HSE12s+SOC gives MgTa2O6 in C2/m (remark: doubtful: the cells may differ in a second way, such as a distortion that only some of them made, so their differences needn't come from the stated change) a mean atomic volume of 12.2 Å³/atom. As measured, MgTa2O6 (P42/mnm) has a volume of 11.38 Å³/atom (diffraction).
r2SCAN meta-GGA predicts that Hf2Mn3Ga in R-3m, no. 166 ((0001) in-plane biaxial strain of +1%) has a mean atomic volume of 14.5 Å³/atom.
DFT (PBEsol) gives Ga2Te5 in I4/m, no. 87 (ε_[100] = +0.75%, uniaxial) a mean atomic volume of 30.1 Å³/atom.
DFT (PBEsol) gives Cd5SeTe4 in I-4, no. 82 a mean atomic volume of 32.9 Å³/atom.
PET-OMAD-S+D3(BJ) (machine-learned potential) gives Ag2ZnGeS4 in Pc, no. 7 a mean atomic volume of 20.2 Å³/atom.
PET-OMat-S (machine-learned potential) predicts that AgMgBi in C2/m has a mean atomic volume of 25.1 Å³/atom.
PET-MAD-S 1.6 (machine-learned potential) gives Ti3Pt4 in I4/mmm, no. 139 a mean atomic volume of 16.0 Å³/atom.
r2SCAN meta-GGA predicts that Ga7As6N in I-4m2, no. 119 has a mean atomic volume of 20.8 Å³/atom.
r2SCAN-L predicts that IrRhZnGa in F-43m has a mean atomic volume of 13.8 Å³/atom.
r2SCAN meta-GGA gives Sc4GaC2Sb in P-6m2, no. 187 a mean atomic volume of 17.6 Å³/atom.
CAM-B3LYP predicts that Rb2AuI in Cmcm, no. 63 has a mean atomic volume of 46.6 Å³/atom.
DFT (PBEsol) gives CaAl2Te4 in P4/nbm (-0.5% biaxial strain in the (001) plane) a mean atomic volume of 30.0 Å³/atom.